Computed values

In the lab, MgGeO3 (R-3) at ambient pressure shows a volume of 9.67 Å³/atom (diffraction). At the DFT-LDA level, ilmenite-type magnesium metagermanate (R-3) (at 2.5 GPa) shows a volume of 9 Å³ per atom.
According to DFT (PBEsol), the manganese cobalt oxide Mn2CoO3 (P-3m1) has a volume of 10 Å³ per atom.
According to MACE-MPA-0 (machine-learned potential), Zr2CuAuIn intermetallic (Cmmm) has a volume of 20 Å³ per atom.
According to DFT (PBE), the cadmium magnesium zinc telluride Cd4Mg3ZnTe8 (I-4m2) (at 0.5 GPa) has a volume of 35 Å³ per atom.
According to MACE-MPA-0 (machine-learned potential), the hafnium zirconium niobium oxide HfZr2NbO8 (Pmm2) (+1.6% axial strain in the [001] direction) has a volume of 12 Å³ per atom.
Experiment gives SiO2 (Fd-3m) a volume of 15.04 Å³/atom (diffraction). According to PBE+D3(BJ), high cristobalite (silica) has a volume of 18 Å³ per atom.
At the DFT (PBE) level, Cd7S6Se (R3m) (-1% biaxial strain in the (0001) plane) shows a volume of 26 Å³ per atom.
Measurements on Nb3As (P42/n) find a volume of 17.22 Å³/atom (diffraction). According to PET-OMat-S (machine-learned potential), the niobium arsenide Nb3As (Pm-3n) has a volume of 17 Å³ per atom.
When unstrained Cu2ZnGeSe4 (I-42m) is measured, the volume is 21.73 Å³/atom (diffraction). According to DFT (PBEsol), stannite copper zinc germanium selenide ((001)-plane biaxial strain: -1.5%) has a volume of 21 Å³ per atom.
In the lab, MgF2 (P42/mnm) shows a volume of 10.87 Å³/atom (diffraction). At the DFT (PBE) level, sellaite (magnesium fluoride) shows a volume of 11 Å³ per atom.
At the PET-OMAD-S (machine-learned potential) level, CdZnSi2O6 (R3) (-3% axial strain in the [1-100] direction) shows a volume of 10 Å³ per atom.
At the DFT (PBE) level, the gold tin antimonide AuSn2Sb2 (P-3m1) (at 2 GPa) shows a volume of 25 Å³ per atom.